Computed values

formula  symmetry  system  functional  remark  result  measured
TlGaSSe  -  neutral S antisite on the Se site in a sheet, 36-atom cell, chemical potentials of the pure elements  PET-MAD-S 1.6 (machine-learned potential)  -  E$_{form}$ -0.12 eV  -
SnHfNb2S8  P3m1  neutral S vacancy (site 8 of 8), 48-atom cell  LDA  -  density of states within about 0.4 eV of the Fermi energy 0.355 states/eV per atom  -
LuF3  P-3c1  (0001) surface, 6.8 Å film  GGA-PBEsol  -  average nearest-neighbor distance 2.239 Å; separation of the film's two opposite outermost atomic planes 5.712 Å; smallest interatomic separation 2.191 Å  -
rhombohedral In$_2$SeS  R3m  isolated sheet, 2-layer  PBE+D3(BJ)  doubtful  ionisation energy 6.05 eV  -
α-Ti  P6$_3$/mmc  Sc at a substitutional site, 1/36 substitution  r²SCAN  -  a 2.946 Å; unit-cell edge length c 4.645 Å; average of the 12 shortest interatomic distances from the doping site 2.952 Å; relative change in volume per atom 0.914 %  -
rhombohedral Li$_5$Bi  R32  neutral Li-site vacancy (next to 3 Bi and 9 Li), 24-atom supercell  GGA-PBEsol  -  density of states within about 0.4 eV of the Fermi energy 0.379 states/eV per atom  -
cubic FeIrAl$_2$  Fm$\bar{3}$m  (110) facet, film thickness 6.2 Å  GGA-PBEsol  -  average nearest-neighbor distance 2.513 Å; separation of the film's two opposite outermost atomic planes 4.365 Å; smallest interatomic separation 2.476 Å  -
trigonal Cs$_6$Cu$_2$SO  P$\bar{3}$m1  -  GGA-PBEsol  -  ρ 3.543 g/cm3; average nearest-neighbor distance 3.045 Å; a 8.036 Å; unit-cell edge length c 8.151 Å; mean interatomic distance between oxygen and its 6 nearest neighbouring atoms 2.808 Å; mean interatomic distance between sulfur and its 6 nearest neighbouring atoms 3.256 Å  -
orthorhombic MgZnHF$_3$  Cmcm  (110) facet, film thickness 4.5 Å  GGA-PBE  -  EA 1.58 eV  -
monoclinic NaLi$_5$Cl$_4$Br$_2$  C2/m  -  r²SCAN+D3(BJ)  -  theoretical bandgap energy 6.23 eV  -
monoclinic ZrPtSe$_2$Te$_2$  Pm  -  vdW-DF-cx  doubtful  density of states within about 0.2 eV of the Fermi energy 0.154 states/eV per atom  -
W2TeCrO12  Pm  -  GGA-PBE  doubtful: the gap is so narrow that the bands may be crossed or inverted  theoretical bandgap energy 0.14 eV  -
tetragonal Co$_2$NiAl  I4/mmm  (100) facet, film thickness 3.6 Å  GGA-PBE  -  average nearest-neighbor distance 2.388 Å; separation of the film's two opposite outermost atomic planes 2.119 Å; smallest interatomic separation 2.337 Å  -
monoclinic AlGa$_3$P$_3$As  Cm  -  r²SCAN  -  static relative permittivity 11.3  -
In4GaP2As3  Imm2  -  PET-OMat-S (machine-learned potential)  -  E$_f$ -0.25 eV atom⁻¹  -
α-MnSO$_4$  -  -  HSE06  -  net magnetization 0.83 μB per atom  -
PdCuSi2Ge2  R3m  Sb substituting for Si (10-fold site), 1 in 8  GGA-PBE  -  density of states within about 0.4 eV of the Fermi energy 0.376 states/eV per atom  -
hexagonal SnC  P6$_3$mc  neutral Sn-site vacancy (site 2 of 2), 32-atom supercell at +0.8% equibiaxial strain parallel to (0001), Sn-rich growth conditions  GGA-PBEsol  -  E$_{form}$ 6.21 eV  -
Cu7AgCd4  Amm2  -  PET-OMat-S (machine-learned potential)  -  G$_H$ 22.04 GPa; VRH Young's modulus 61.20 GPa; highest phonon frequency at q = 0 for the cell used in the calculation 269.2 cm^-1  -
trigonal CoIr$_2$  P$\bar{3}$m1  (0001) facet, film thickness 12.7 Å  RPBE  -  work function 5.24 eV  -
orthorhombic AlNbO$_4$  Pnc2  (010) facet, film thickness 6.9 Å  HSEsol  -  theoretical lowest direct bandgap 4.262 eV  -
chalcopyrite AgGaS$_2$  -  -  PET-OMAD-S (machine-learned potential)  -  mean atomic volume 21.0 Å³/atom  volume 21.30 Å³/atom (diffraction)
RuRhAl2  P4/mmm  (110) surface, 4.2 Å film  r²SCAN  doubtful: it includes the strain energy of another functional's geometry  γ$_{surf}$ 2.48 J/m2  -
trigonal Mo$_2$S$_3$Se  P$\bar{3}$m1  -  r²SCAN+D3(BJ)  -  a 3.201 Å; unit-cell edge length c 25.00 Å  -